DFT results

[r²SCAN] Ti-Sn compound Ti2Sn in P63/mmc: calculated band gap = 0.00 eV
[HSE06] TlAl2PS6 in I4/mcm: calculated band gap = 2.80 eV
[r²SCAN+rVV10] rubidium barium antimonide RbBaSb in P63/mmc: calculated band gap = 0.70 eV
[HSEsol] chalcopyrite CaGeN2: calculated band gap = 4.17 eV
[HSE06] LaOBr (lanthanum oxybromide) in P4/nmm: calculated band gap = 5.18 eV; vs measured: optical gap = 5.35 eV (powder, diffuse reflectance edge)
[r²SCAN] rhombohedral lanthanum aluminate in R-3c, no spin: calculated band gap = 4.38 eV; vs measured: LaAlO3 (R-3c): band gap = 5.6 eV (single crystal, optical measurement)
[r²SCAN] Sm-Ag-In compound SmAg4In in F-43m (remark: 4f levels left out): calculated band gap = 0.00 eV
[r²SCAN] Y2Co3Al in P3121: calculated band gap = 0.00 eV
[r²SCAN+rVV10] PaO2F in Cmcm: calculated band gap = 3.16 eV
[HSE06] BiBO3 in R-3c: calculated band gap = 3.70 eV
[PBE] V-Cr-Al compound VCr6Al in P4/mmm: calculated band gap = 0.00 eV
[r²SCAN+D4] C2H5SBr in P21: calculated band gap = 2.24 eV